Computed values

Within SevenNet-0 (machine-learned potential), TaNb5As2P4 in Imm2, no. 44 (+0.5% uniaxial strain parallel to [001]) is found to have a volume of 16.8 Å³ per atom.
Within PET-MAD-S 1.6 (machine-learned potential), Cs3RbLi2In2Br12 in R3m is found to have a volume of 32.7 Å³ per atom.
elpasolite CABB (under biaxial strain of -1.6% in the (001) plane) was studied in PET-MAD-S 1.6 (machine-learned potential), where its volume equals 35.7 Å³ per atom.
AuAg2I3 in Cmcm, no. 63 was studied in GGA-PBEsol, where its calculated band gap equals 0.18 eV.
Within r²SCAN+D3(BJ), WMoSe3Te in P3m1, no. 156 is found to have a calculated smallest direct gap of 0.847 eV.
Within MS2, zinc-blende SiSn is found to have a hole mass (harmonic mean over directions) of 0.141 m_e.
Within GGA-PBEsol, Mg3GaAs in Pm-3m, no. 221 is found to have a volume of 24.6 Å³ per atom.
Within GGA-PBE, InGaAlN3 in Cc (+1.6% uniaxial strain along [010]) is found to have a longest distance from Ga to its first shell of neighbours of 1.985 Å and a mean transverse strain of -0.406 %.
Within GGA-PBEsol, Zn2GaAl3O8 in Cm (+1% uniaxial strain along [010]) is found to have a volume of 10.1 Å³ per atom.
HfPtSe4 in P2/m, no. 10 (ε = +1.5% along [001], all other strain components zero) was studied in MACE-MPA-0+D3(BJ) (machine-learned potential), where its energy relative to the unstrained cell equals 1.252 meV/atom and its uniaxial stress, positive in tension equals 1.155 GPa.
CdBe3S3Se in P3m1, no. 156 was studied in GGA-PBEsol, where its density equals 3.794 g/cm³, its mean distance to the nearest neighbour equals 2.142 Å, its lattice constant a equals 3.614 Å, its lattice constant c equals 12.18 Å and its mean distance from the Be site to its 4 nearest neighbours equals 2.169 Å.
Within WC, CeOS in F-43m, no. 216 is found to have a hole mass (harmonic mean over directions) of 1.249 m_e.
strontium hafnate in Cmcm, no. 63 was studied in PBE0@PBE, where its calculated smallest direct gap equals 6.545 eV. In experiments on SrHfO3 (Pnma), the band gap is 6.1 eV (film, spectroscopic ellipsometry).
Within GGA-PBEsol, O3-type sodium chromium disulfide is found to have a volume of 17.4 Å³ per atom. Experiment gives NaCrS2 (R-3m) a volume of 17.67 Å³/atom (4 K, diffraction).
Hf3V2Ru2In4 in Pbam, no. 55 was studied in GGA-PBE, where its largest spin moment on one atom equals 0.000 μB.
Within PBE0, Ge4SeS3 in Pm, no. 6 is found to have a calculated band gap of 1.36 eV.